Calculated properties

HgZn2Te3 (mercury zinc telluride) (Cc, No. 9) by r2SCAN+rVV10 -> bulk modulus 49 GPa
Fe2O3·2H2O (C2, No. 5) by r2SCAN+U+rVV10 -> bulk modulus 65 GPa
Cu2BeO4 (copper beryllium oxide) (Pnma, No. 62) by r2SCAN meta-GGA -> bulk modulus 197 GPa
Cu5FeAlRh5O13 (P3m1) by r2SCAN+U -> bulk modulus 190 GPa
Ba-Ir-Ga compound BaIrGa (P4/nmm, No. 129) by r2SCAN+rVV10 -> bulk modulus 35 GPa
Mn-In-Ga compound Mn8InGa (I4/mmm, No. 139) by r2SCAN meta-GGA -> bulk modulus 78 GPa
RbRaAs (rubidium radium arsenide) (F-43m, No. 216) by r2SCAN meta-GGA -> bulk modulus 21 GPa
Zn8Fe2O11 (P2) by r2SCAN+U -> bulk modulus 140 GPa
Mn2ScWO6 (manganese scandium tungsten oxide) (P1, No. 1) by r2SCAN+U -> bulk modulus 180 GPa
Al3MoO6 (R3) by r2SCAN+U -> bulk modulus 234 GPa
Cu4MnFeO6 (copper manganese iron oxide) (Cm, No. 8) by r2SCAN+U -> bulk modulus 124 GPa
CsV3Se3 (P21/m) by r2SCAN+D4 -> bulk modulus 27 GPa
manganese uranate (Imma, No. 74) by r2SCAN+U -> bulk modulus 93 GPa
orthorhombic I titanium dioxide by r2SCAN meta-GGA -> bulk modulus 234 GPa [observed: TiO2 (phase not stated): bulk modulus 215 GPa]
K4Fe3GaO8 (potassium iron gallium oxide) (Cc, No. 9) by r2SCAN+U -> bulk modulus 59 GPa
V4SiS8 (F-43m, No. 216) by r2SCAN meta-GGA -> bulk modulus 66 GPa
MgFe4O5 (C2221) by r2SCAN+U -> bulk modulus 139 GPa [observed: Mg0.2Fe0.8O (alloy, NaCl-type cubic, Fm-3m): bulk modulus 148 GPa (300 K, hydrostatic static compression)]
LaCoGe (lanthanum cobalt germanide) (P4/nmm, No. 129) by r2SCAN meta-GGA -> bulk modulus 62 GPa
TaNb4Fe4Si4 (tantalum niobium iron silicide) (I4/m, No. 87) by r2SCAN meta-GGA -> bulk modulus 195 GPa
Zr4TaNbN6 (Pm) by r2SCAN meta-GGA -> bulk modulus 285 GPa
La-Co-In compound La2Co2In (Cmmm, No. 65) by r2SCAN meta-GGA -> bulk modulus 58 GPa
Cs3AgO (cesium silver oxide) (Pm-3m, No. 221) by r2SCAN meta-GGA -> bulk modulus 14 GPa
Mg2Rh5AlB2 (P4/mbm) by r2SCAN meta-GGA -> bulk modulus 198 GPa
Mg6RuO8 (magnesium ruthenium oxide) (Fm-3m, No. 225) by r2SCAN meta-GGA -> bulk modulus 145 GPa
α-silver gallium oxide by r2SCAN+rVV10 -> bulk modulus 166 GPa [observed: bulk modulus 172 GPa (delafossite, powder, high-pressure X-ray diffraction)]
rock-salt magnesium telluride by r2SCAN+rVV10 -> bulk modulus 52 GPa
Cr5Si3 (P63/mcm) by DFT (PBEsol) -> bulk modulus 222 GPa
CsV3Se2S (P2_1/m, No. 11) by r2SCAN+D4 -> bulk modulus 28 GPa
Ca2SBr2 (R-3m) by r2SCAN+rVV10 -> bulk modulus 24 GPa
NaSr2Ni2O6 (sodium strontium nickel oxide) (C2/c, No. 15) by r2SCAN+U -> bulk modulus 114 GPa
Mn3Cu3Ge2 (P-6m2) by r2SCAN meta-GGA -> bulk modulus 96 GPa
iron(III) fluoride (P6/mmm, No. 191) by r2SCAN+U -> bulk modulus 85 GPa [observed: FeF3 (R-3c): bulk modulus 12 GPa (powder, high-pressure energy-dispersive X-ray diffraction)]